First-principles data

1. ordered Ba2As0.5P0.5 [P4/mmm, no. 123]: DFT (LDA) volume per atom 35.8 Å³/atom
2. KAgF6 [R-3m, no. 166], external pressure of 6 GPa: DFT-r2SCAN volume per atom 12.7 Å³/atom
3. rock salt germanium(II) selenide [Fm-3m, no. 225]: DFT-r2SCAN (remark: doubtful: the cell's symmetry or starting geometry may have kept it from a lower structure) volume per atom 22.2 Å³/atom [lab value: GeSe (Pnma): volume = 22.91 Å³/atom (diffraction)]
4. Mg2CdCuS4 [R3m]: DFT-PBEsol volume per atom 17.1 Å³/atom
5. AuAlS2 [C2/c, no. 15], -1.5% (001) biaxial strain: PET-OMat-S (machine-learned potential) volume per atom 19.1 Å³/atom
6. Cd2BeZnS3Se [Pm, no. 6]: PET-OMAD-S (machine-learned potential) volume per atom 21.1 Å³/atom
7. LaAuGa2 [R-3m], -1.5% biaxial strain in the (0001) plane: DFT-HSE06 volume per atom 22.0 Å³/atom
8. YPdAs [P6_3mc, no. 186]: WC volume per atom 19.4 Å³/atom
9. ordered CdS0.25Se0.75 [Pm, no. 6]: DFT-r2SCAN volume per atom 28.0 Å³/atom
10. D022 TaNi3: r²SCAN+rVV10 volume per atom 11.9 Å³/atom [lab value: volume = 12.26 Å³/atom (diffraction)]
11. Al2BAs3 [I-4m2]: PET-OMAD-S+D3(BJ) (machine-learned potential) volume per atom 19.1 Å³/atom
12. wurtzite MgSe [P63mc]: DFT-r2SCAN volume per atom 26.3 Å³/atom
13. MgCdHg3S5 [R3m], -3% biaxial strain in the (10-10) plane: DFT-PBEsol volume per atom 24.0 Å³/atom
14. HgSnBiSb [I212121]: DFT-PBEsol volume per atom 35.9 Å³/atom
15. silver tetracyanoborate (AgBC4N4) [P-43m, no. 215], uniaxial strain ε = -1% along [001]: DFT (LDA) volume per atom 17.9 Å³/atom
16. Hf2C [P-3m1, no. 164]: r²SCAN+SOC volume per atom 16.4 Å³/atom
17. TaW2Ru [F-43m, no. 216]: DFT-PBEsol volume per atom 15.6 Å³/atom
18. CoCuPd8 [Cmmm, no. 65], external pressure of 6 GPa: EAM (force field) volume per atom 13.7 Å³/atom
19. ordered CdS0.5Se0.5 [I-42d, no. 122]: DFT-r2SCAN volume per atom 27.1 Å³/atom
20. HgZn3OTe3 [R3m, no. 160]: DFT-PBEsol volume per atom 25.1 Å³/atom
21. AgCuZnSiSe4 [I-4]: DFT-PBEsol volume per atom 22.1 Å³/atom
22. Ca2PtIn [P4/mmm, no. 123]: DFT-PBEsol volume per atom 23.5 Å³/atom
23. Ta4W5 [P-3m1]: optB88-vdW volume per atom 16.8 Å³/atom
24. ZrSeTe [C2/m, no. 12]: r²SCAN+rVV10 volume per atom 28.6 Å³/atom